We ran PET-MAD-S 1.6 (machine-learned potential) on ZnCu5 [P4/mmm] and found that its volume per atom is 12 Å^3/atom.
When MgCdInBi [Pmmm] (-0.8% uniaxial strain along [001]) is calculated with HSE, the volume per atom is 26 Å^3/atom.
When hexagonal Pd2Ge [P-62m] (+3% biaxial strain in the (0001) plane) is calculated with r²SCAN, the volume per atom is 15 Å^3/atom.
When K2AcScSe4 [P2/m] is calculated with r2SCAN+SOC, the volume per atom is 31 Å^3/atom.
We ran PET-MAD-S 1.6 (machine-learned potential) on Ti3TaIn2 [P-3m1] and found that its volume per atom is 18 Å^3/atom.
We ran r2SCAN-L on MgB [R-3m] and found that its volume per atom is 12 Å^3/atom.
When Sc4As3Se [Pm-3m] is calculated with GGA-PBEsol, the volume per atom is 20 Å^3/atom.
We ran GGA-PBEsol on Pb2HgSn3Se6 [C2/m] and found that its volume per atom is 27 Å^3/atom.
In the lab, PbO2 (P42/mnm) shows a volume of 13.87 Å³/atom (diffraction). We ran GGA-PBEsol on pyrite-type PbO2 and found that its volume per atom is 13 Å^3/atom.
When In3Al2GaN6 [C2/m] is calculated with PET-OMat-S (machine-learned potential), the volume per atom is 11 Å^3/atom.
We ran LAK on PbMg4SeTe4 [I4/mmm] (at 2 GPa) and found that its volume per atom is 27 Å^3/atom.
When Ti4S5Te3 [P3m1] (uniaxial [11-20] strain of +1.2%) is calculated with r2SCAN+D3(BJ), the volume per atom is 22 Å^3/atom.